First-principles data

When Bi2TiO5 (Cmc21) (compare: mixture) is calculated with DFT-LDA, the calculated Kohn–Sham gap in the local-density approximation (LDA) is 2.62 eV. We ran DFT-LDA on CaPd4Te2 (P42/mnm) (compare: mixture) and found that its calculated Kohn–Sham gap in the local-density approximation (LDA) is 0.00 eV. When BaBi₂ (P2₁/m) (compare: mixture) is calculated with DFT-LDA, the calculated Kohn–Sham gap in the local-density approximation (LDA) is 0.00 eV. When GaNb4Se8 (F-43m) is measured, the band gap is 0.12 eV (cubic lacunar spinel (high-temperature phase), single crystal, four-probe dc resistivity). When GaNb4Se8 (F-43m) (compare: mixture) is calculated with DFT-LDA, the calculated Kohn–Sham gap in the local-density approximation (LDA) is 0.00 eV. When Sc₄Bi₃Se (Cmmm) (compare: mixture) is calculated with DFT-LDA, the calculated Kohn–Sham gap in the local-density approximation (LDA) is 0.00 eV. We ran DFT-LDA on LaSnBi (Cmcm) (compare: elements) and found that its calculated Kohn–Sham gap in the local-density approximation (LDA) is 0.00 eV.